Calculated properties

Crystal & Symmetry & Case & experiment & Theory & Remark & Result \\
\hline
w-BN & P6$_{3}$mc & +1.5% biaxial strain parallel to (10$\bar{1}$0) & BN (hexagonal (layered), P63/mmc): smallest direct gap 6.42 eV (film, 300 K, photocurrent excitation spectroscopy) & DFT (LDA) & - & calculated smallest direct gap 8.101 eV \\
trigonal NbCrC & P3m1 & - & - & SevenNet-l3i5 (machine-learned potential) & - & bulk modulus 211 GPa \\
orthorhombic NaCa$_{2}$Co$_{3}$O$_{6}$ & Fmmm & - & - & PBE+U & - & largest spin moment on one atom 1.350 μB \\
trigonal ordered Ga$_{0.5}$In$_{0.5}$N & P3m1 & - & - & DFT-PBEsol & - & volume 13.4 Å³/atom \\
monoclinic Mg & C2/m & - & - & DFT (LDA) & doubtful: it includes the strain energy of another functional's geometry & energy relative to the P63/mmc structure -6.87 meV/atom \\
Pt5PdGe2Si & Amm2 & +2.4% biaxial strain in the (001) plane, other dimensions held & - & DFT-PBEsol & - & density of states within about 0.2 eV of the Fermi level 0.226 states/eV per atom; energy relative to the unstrained cell 21.43 meV/atom; mean in-plane stress, positive in tension 9.113 GPa \\
tetragonal Ba$_{3}$Fe$_{2}$O$_{6}$ & I4/mmm & - & - & PET-OMat-S (machine-learned potential) & - & shear modulus (Hill average) 44.99 GPa; Young's modulus (Hill average) 116.0 GPa; elastic constant C11 139.2 GPa; elastic constant C12 94.44 GPa; elastic constant C13 51.62 GPa; elastic constant C33 152.4 GPa \\
hexagonal ordered W$_{0.5}$Mo$_{0.5}$Se$_{2}$ & P$\bar{6}$m2 & +1.6% biaxial strain parallel to (0001) & - & PBE+D3(BJ) & - & mean electron effective mass 0.55 m_e \\